Q: What does AM05+U give for AmO2 [P42/mnm]?
A: The largest spin moment on one atom is 5.365 μB.

Q: What does r²SCAN give for NaCuMnSe<sub>2</sub> [Cm, monoclinic] (-1.6% biaxial strain in the (001) plane)?
A: The largest spin moment on one atom is 4.229 μB, the energy relative to the unstrained cell is 3.545 meV/atom and the mean in-plane stress, positive in tension is -1.706 GPa.

Task: estimate the HSE06 result for Li<sub>3</sub>CeSb<sub>2</sub> [P-3m1, trigonal].
Answer: largest spin moment on one atom 0.988 μB

Task: estimate the PBEsol result for GdGaO<sub>3</sub> [Pm-3m, cubic].
Answer: largest spin moment on one atom 6.779 μB and median energy of the optical transitions 7.274 eV

Q: What does HLE16 give for BaCuNiF<sub>6</sub> [C2, monoclinic]?
A: The largest spin moment on one atom is 1.662 μB.

Q: What does PBEsol give for RbErS<sub>2</sub> [R-3m, rhombohedral] (+1% uniaxial strain along [1-100])?
A: The largest spin moment on one atom is 2.752 μB, the energy relative to the unstrained cell is -30.82 meV/atom and the uniaxial stress, positive in tension is 0.704 GPa.

Task: estimate the r2SCAN50 result for LaCmBr<sub>3</sub>Cl<sub>3</sub> [P-6, hexagonal].
Answer: largest spin moment on one atom 6.654 μB

Task: estimate the PBEsol result for Ba2ScRuO6 [Fm-3m] (remark: not the ground state; doubtful: differences from other cells or methods may come from unequal k-meshes, smearings or other settings).
Answer: largest spin moment on one atom 1.338 μB
As measured, Ba2ScRuO6 (Fm-3m) has an ordered moment of 2.04 μB (for Ru, 3 K, neutron powder diffraction).

Task: estimate the LDA result for RbMgCrF<sub>6</sub> [P312, trigonal].
Answer: largest spin moment on one atom 2.355 μB

Q: What does HSE06 give for Ag<sub>2</sub>NiGeSe<sub>4</sub> [I-4, tetragonal] (spins ferromagnetic)?
A: The largest spin moment on one atom is 1.531 μB.

Task: estimate the rMS-RPBEl result for NpPd<sub>2</sub>Si<sub>2</sub> [I4/mmm, tetragonal].
Answer: largest spin moment on one atom 3.628 μB

Q: What does r2SCAN+rVV10 give for Cs<sub>2</sub>KMoF<sub>6</sub> [Fm-3m, cubic]?
A: The largest spin moment on one atom is 2.562 μB.